First-principles data

Nb (Im-3m) | vdW-DF-cx | compression modulus 185 GPa [experiment: bulk modulus = 170 GPa (polycrystal, 293 K)]
Sn2GeSTe2 (P3m1) | GGA-PBEsol | compression modulus 44 GPa
HfSn2SiO8 (C2, No. 5) | MACE-MPA-0 (machine-learned potential) | compression modulus 19 GPa
rock-salt scandium nitride | GGA-PBE | compression modulus 199 GPa [experiment: bulk modulus = 221 GPa (powder, synchrotron XRD in a diamond anvil cell to 53.9 GPa)]
Ba2OI2 (Ibam, No. 72) | SevenNet-l3i5+D3(BJ) (machine-learned potential) | compression modulus 25 GPa
ScIn2GaAl2N6 (Cm, No. 8) | PET-OMat-S (machine-learned potential) | compression modulus 148 GPa
YInScAlO6 (R3, No. 146) | MACE-MPA-0 (machine-learned potential) | compression modulus 155 GPa
Cs2IBr (P4/mmm, No. 123) | PET-OMat-S (machine-learned potential) | compression modulus 9 GPa
Y2InGa9N12 (P1) | PET-OMat-S (machine-learned potential) | compression modulus 143 GPa
CaAg3 (Pm-3m, No. 221) | r²SCAN | compression modulus 61 GPa
Sc4InN5 (C2/m, No. 12) | PET-MAD-S 1.6+D3(BJ) (machine-learned potential) | compression modulus 196 GPa
MgZnSiS4 (Imma, No. 74) | MACE-MPA-0 (machine-learned potential) | compression modulus 78 GPa